Computed values

We ran DFT (LDA) on ZrCr₄N₅ (space group I4/mmm, #139) (on the lattice of ZrTi4N5) and found that its mean NN distance is 1.975 Å and its avg. NN distance at the Cr site (6 neighbors) is 2.124 Å. When AuGaS₂ (space group P4/nmm, #129) (on the lattice of AuGaSe2) is calculated with DFT-PBE (remark: doubtful), the density of electronic states g(E) within roughly 0.2 eV on either side of the Fermi level is 0.271 states/eV per atom. When Bi3SbTe6 (space group C2/m) is calculated with PET-OMat-S+D3(BJ) (machine-learned potential), the enthalpy of formation is -0.20 eV atom⁻¹. We ran DFT-PBEsol on an atomically thin sheet of scandium(III) telluride and found that its mean NN distance is 2.850 Å, its height difference Δz between the highest and lowest atoms is 6.832 Å, its unit-cell edge length a is 4.075 Å and its avg. NN distance at the Sc site (6 neighbors) is 2.911 Å. When La2ScAlO6 (space group R-3) (+1.6% biaxial strain in the (0001) plane, other dimensions held) is calculated with DFT-PBEsol, the mean NN distance is 2.048 Å, the d_min(O–first shell) is 1.936 Å and the maximum distance from O to its first-shell neighbors is 2.095 Å. When tantala (space group Pmmn, #59) is calculated with DFT-r2SCAN, the density is 7.558 g/cm3, the mean NN distance is 1.917 Å, the unit-cell edge length a is 3.844 Å, the length of lattice vector b is 13.04 Å, the c is 3.874 Å and the avg. NN distance at the Ta site (5 neighbors) is 1.952 Å. When Ta2O5 (α, tetragonal) is measured, the density is 8.37 g/cm³. When cubic SZO is calculated with DFT-PBEsol, the density is 5.369 g/cm3, the mean NN distance is 2.233 Å, the unit-cell edge length a is 4.124 Å and the shortest Zr nearest-neighbor distance is 2.062 Å. Experiment gives it a density of 5.48 g/cm³ (cubic, theoretical density) and a = 4.154 Å (cubic perovskite). We ran r²SCAN+D3(BJ) on LiAuCl₂ (space group R-3m, #166) and found that its CBM effective mass is 0.39 mₑ. When LiNaClBr (space group R3m, #160) is calculated with DFT-PBE, the lowest zone-center optical phonon frequency (negative if imaginary) is 77.51 1/cm and the average high-frequency dielectric constant is 2.898. We ran PW91 on MgZn₂O₃ (space group P3m1, #156) (+0.75% biaxial strain in the (0001) plane) and found that its calculated Eg^dir is 1.245 eV. Experimentally, MgZn2O3 (alloy, P63mc) has a band gap of 3.99 eV (film, optical transmission). When AlB₃N₂P₂ (space group P3m1, #156) (+2.4% biaxial strain in the (0001) plane, other dimensions held) is calculated with PBE+D3(BJ), the calculated Eg is 0.00 eV. When niobium oxyphosphate (space group Cc, #9) (on the lattice of NbSbO5) is calculated with DFT-PBE, the mean NN distance is 1.658 Å and the avg. NN distance at the P site (6 neighbors) is 2.062 Å. We ran HSE06@PBE on Ca2HfZrO6 (space group P4/mmm) and found that its calculated Eg is 5.38 eV. When Ta₃Si₃C₄Ge₂ (space group P3m1, #156) (at 20 GPa) is calculated with DFT-PBEsol, the density of electronic states g(E) within roughly 0.4 eV on either side of the Fermi level is 0.370 states/eV per atom. We ran DFT-PBE on YTaO4 (space group Pmn21) and found that its V/N is 22.0 Å^3/atom. As measured, YTaO4 (P2/c) has a volume of 12.22 Å³/atom (diffraction). We ran DFT-r2SCAN on InSc₅Al₂N₈ (space group I-4m2, #119) and found that its CBM effective mass is 0.36 mₑ. We ran DFT (LDA) on NaTl-type LiCd and found that its enthalpy of formation is -0.30 eV atom⁻¹. We ran HSE06@PBE on WMoS₃Se (space group P3m1, #156) (-1.5% biaxial strain in the (0001) plane) and found that its calculated Eg^dir is 2.060 eV. We ran DFT-r2SCAN on La2CoSnO6 (space group Fm-3m) (at 2.5 GPa) and found that its density of electronic states g(E) within roughly 0.2 eV on either side of the Fermi level is 0.567 states/eV per atom, its spin polarisation near the Fermi level is -97.72 % and its max. atomic spin moment ms is 2.483 μ_B. When tetragonal PTO (space group P4mm, #99) is calculated with SCAN, the calculated Eg^dir is 3.067 eV. We ran DFT (LDA) on delta3-molybdenum mononitride and found that its V/N is 9.7 Å^3/atom. Experimentally, MoN (P63mc) has a volume of 10.01 Å³/atom (diffraction). We ran DFT-PBEsol on Mg₃ZnO₄ (space group R-3m, #166) (-1.5% biaxial strain in the (10-10) plane) (remark: doubtful) and found that its mean in-plane stress (negative in compression) is -5.561 GPa. We ran DFT-PBE on a sheet of GeCrTe3 and found that its max. atomic spin moment ms is 2.981 μ_B. When Li₂TaAsO₆ (space group P4/m, #83) is calculated with BLYP+U, the calculated Eg^dir is 1.224 eV.